DFT results

## Pt4Ni3Al2 (space group C2/m), Pd substituting for Pt (next to 4 Al, 4 Ni and 4 Pt), 1 in 16
hybrid DFT (HSE06) results
density of states within about 0.4 eV of the Fermi level: 0.562 states/eV per atom

## TaNiP (space group Pnma), neutral Ta vacancy, 24-atom cell, from the pure elements
MACE-MPA-0 (machine-learned potential) results
formation energy: 1.16 eV

## double perovskite La2ZnTiO6, (010) surface, 11.2 Å film
hybrid DFT (HSE06) results
mean distance to the nearest neighbour: 2.023 Å
distance between the film's outermost nuclei: 10.38 Å
shortest distance between two atoms: 1.811 Å

## Sr4ZnCdGe4O2S12 (space group P-4)
DFT (r2SCAN) results
volume: 23.7 Å³/atom

## In3GaAs4 (space group Amm2, #38)
hybrid DFT (HSE06) results
calculated widest gap near the Fermi level: 0.496 eV
calculated gap between filled and empty levels: 0.496 eV
lab value: In0.75Ga0.25As (alloy, F-43m): band gap 0.57 eV (12 K, band-to-band photoluminescence peak)

## Ga2Al3O8 (space group C2/m), (110) surface, 14.5 Å film
hybrid DFT (HSE06) results
remark: doubtful: it includes the strain energy of another functional's geometry
surface energy: 1.66 J/m2

## TlIn4I5 (space group Immm, #71), (100) surface, 7.2 Å film
WC results
calculated smallest direct gap: 1.187 eV

## L10 NiPt (space group P4/mmm)
HISS results
density of states within about 0.4 eV of the Fermi level: 0.295 states/eV per atom
spin polarisation near the Fermi level: -32.69 %
largest spin moment on one atom: 1.341 μB
lab value: Ni0.5Pt0.5 (alloy, Fm-3m): ordered moment 0.28 μB (for Ni, magnetic diffuse neutron scattering)

## TaMo2 (space group P4/mmm), (110) surface, 9.0 Å film
HISS results
calculated band gap: 0.00 eV

## hexagonal CsVCl3 (space group P6_3/mmc, #194), (11-20) surface, 14.4 Å film
HSEsol results
remark: not the ground state
electron affinity: 1.97 eV

## epsilon-GaSe, point defect Li_Se (site 1 of 2), 1 in 16
r2SCAN+D3(BJ) results
lattice constant a: 3.735 Å
lattice constant c: 15.86 Å
mean distance from the doped site to its 3 nearest neighbours: 2.918 Å
change in volume per atom: -2.411 %

## SnTe2 (space group P42/nmc)
DFT-LDA results
remark: doubtful: it relaxed to a cell whose proportions differ from the given one's by over 8%
density of states within about 0.4 eV of the Fermi level: 0.326 states/eV per atom
shear modulus (Hill average): 8.75 GPa
Young's modulus (Hill average): 24.17 GPa
elastic constant C11: 51.90 GPa
elastic constant C12: 27.67 GPa
elastic constant C13: 28.95 GPa

## Pb4Cd2S3Se3 (space group C2/m), (010) surface, 18.5 Å film
DFT (PBEsol) results
calculated band gap: 0.38 eV

## Ag5Al7 (space group P2/m, #10)
DFT-LDA results
density of states within about 0.4 eV of the Fermi level: 0.335 states/eV per atom

## K2PdF4 (space group P4/mmm, #123), neutral point defect V_F, 28-atom cell, from the pure elements
SevenNet-l3i5 (machine-learned potential) results
formation energy: 3.37 eV

## SrHfIr2Al (space group I-4m2, #119), (100) surface, 12.7 Å film
hybrid DFT (HSE06) results
remark: doubtful: it includes the strain energy of another functional's geometry
surface energy: 1.40 J/m2

## TaNbC2 (space group P-1, #2), neutral point defect H_i, 32-atom cell
DFT (r2SCAN) results
largest shift of a host atom: 0.169 Å

## In3AlSb4 (space group C2/m, #12), (100) surface, 7.0 Å film
DFT (r2SCAN) results
remark: doubtful
density of states within about 0.2 eV of the Fermi level: 0.289 states/eV per atom

## antiperovskite Sr3NBi, point defect As_N, 1 in 7
SevenNet-0 (machine-learned potential) results
substitution energy: -0.23 eV

## Bi3Sb3O3AsS5 (space group Cm), close pair
r2SCAN+D4 results
calculated gap between filled and empty levels: 0.000 eV

## Ca3Pt4Ga4 (space group I-42m, #121)
HSEsol results
density of states within about 0.4 eV of the Fermi level: 0.265 states/eV per atom

## BaPdO3 (space group P6_3mc, #186)
DFT (r2SCAN) results
elastic constant C44: 9.45 GPa
Poisson's ratio (Hill average): 0.330

## VW2GeSi5 (space group I4mm, #107)
DFT-LDA results
calculated band gap: 0.00 eV

## RuCo3Si4 (space group P4/mmm, #123), neutral point defect V_Si, 32-atom cell
DFT (PBEsol) results
remark: doubtful: the result may have an error that comes from the set-up or the analysis
mean outward shift of the defect site's first shell of neighbours: 0.003 Å

## HfSn2GeO8 (space group Immm), (001) surface, 10.0 Å film
LAK results
ionization energy: 7.23 eV

## Cd3Zn3Se5Te (space group P3m1), Au substituting for Zn (site 2 of 3), 1 in 12
DFT (r2SCAN) results
lattice constant a: 4.213 Å
lattice constant c: 20.95 Å
mean distance from the doped site to its 4 nearest neighbours: 2.611 Å
change in volume per atom: 0.406 %

## Rb2Na3Br5 (space group C2/m, #12)
hybrid DFT (HSE06) results
shortest distance between two atoms: 2.865 Å

## Pd3NiGe8 (space group C2, #5)
PET-OMat-S (machine-learned potential) results
bulk modulus: 107 GPa

## VSnS4 (space group P2_1/c, #14), (001) surface, 9.3 Å film
PBEsol+SOC results
surface energy: 0.39 J/m2

## LaGd2Al3F18 (space group Immm)
SevenNet-0 (machine-learned potential) results
volume: 17.1 Å³/atom

## PdSnS (space group P2_13, #198)
hybrid DFT (HSE06) results
calculated smallest direct gap: 0.718 eV

## NbV2 (space group P63/mmc), Hf substituting for V (6-fold site), 1 in 24
SCAN+rVV10 results
density of states within about 0.4 eV of the Fermi level: 1.012 states/eV per atom